Simulation summary

Föppl-structure lithium peroxide, at 6 gigapascals / BLYP+D3(BJ) / average volume per atom 7.3 Å3/atom; vs experiment: LiO (P63/mmc) at ambient pressure: volume 8.47 Å³/atom (diffraction)
hafnium tungsten molybdenum carbide HfWMoC<sub>3</sub> in P3m1 / PBEsol / lowest zone-centre optic mode frequency (negative when imaginary) 72.83 cm^-1
Zr<sub>3</sub>Sc intermetallic in Pm-3m / r²SCAN (remark: doubtful) / electron-phonon mass enhancement parameter λ 2.089 / electronic mean free path at T = 300 K 1.434 nm
hafnium in Fm-3m / PBEsol / B<sub>0</sub> 109 GPa; vs experiment: Hf (hexagonal, P63/mmc): bulk modulus 110 GPa
antiperovskite Ni<sub>3</sub>CdN, +2% biaxial strain parallel to (001) / PBEsol / c-axis resistivity–mean free path product 12.31 10⁻¹⁶ Ω m² / ΔE vs. the undeformed cell 9.150 meV/atom / average in-plane stress (tensile positive) 6.344 GPa
β-sodium azide / LDA / lowest zone-centre optic mode frequency (negative when imaginary) 130.9 cm^-1
cubic K3Bi in Fm-3m / PBEsol / lowest zone-centre optic mode frequency (negative when imaginary) 53.97 cm^-1
zinc-blende BeS in F-43m, -3% uniaxial strain along [111] / PBEsol / B<sub>0</sub> 105 GPa; vs experiment: unstrained BeS (F-43m): bulk modulus 105 GPa
hexagonal tungsten carbide in P-6m2, at 7.5 gigapascals / r²SCAN (remark: without LO-TO splitting) / maximum zone-center phonon frequency (no LO-TO splitting) 636 cm^-1
cesium lanthanum sulfide CsLaS<sub>2</sub> in R-3m / PBEsol / C33 68.33 GPa / C44 21.37 GPa / Poisson's ratio (Voigt–Reuss–Hill average) 0.271 / isotropic aggregate V<sub>P</sub> 3.974 km s⁻¹ / transverse sound velocity v<sub>t</sub> of the polycrystalline aggregate 2.227 km s⁻¹ / elastic Debye temperature θ<sub>D</sub> 233.7 K
ditantalum silicide in I4/mcm, at 8 gigapascals / PBEsol / average volume per atom 15.3 Å3/atom
rock-salt YAs in Fm-3m / PBEsol / lattice parameter a 5.749 angstrom / ρ<sub>calc</sub> 5.728 g/cm3 / average nearest-neighbor distance 2.874 angstrom / Y–neighbour distance averaged over the 6 closest atoms 2.874 angstrom; vs experiment: a = 5.796 Å (NaCl structure), density 5.59 g/cm³ (cubic)